Calculated properties

Task: estimate the vdW-DF3-opt2 result for Ba2YGaTe5 [Cmc21, orthorhombic].
Answer: length of lattice vector a 4.476 Å, unit-cell parameter b 20.059 Å and length of lattice vector c 13.982 Å
Experiment gives it a = 4.441, b = 20.035, c = 14.053 Å (153 K, diffraction, on the paper's own axes).

Task: estimate the r²SCAN0 result for mullite-type Bi2Fe4O9.
Answer: length of lattice vector a 8.011 Å, unit-cell parameter b 8.382 Å and length of lattice vector c 5.988 Å
Experiment gives Bi2Fe4O9 (Pbam) a = 7.905, b = 8.428, c = 6.005 Å (diffraction, on the paper's own axes).

Q: What does BLYP give for RbBa2P5O15 [Pc, monoclinic]?
A: The length of lattice vector a is 8.947 Å, the unit-cell parameter b is 7.542 Å, the length of lattice vector c is 14.325 Å and the unit-cell angle β is 128.55 °.

Q: What does vdW-DF-cx give for CoTiO3 [R-3, rhombohedral]?
A: The length of lattice vector a is 5.004 Å and the length of lattice vector c is 13.836 Å.
In the lab, it shows a = 5.066, c = 13.918 Å (ilmenite type, 298 K, X-ray diffraction).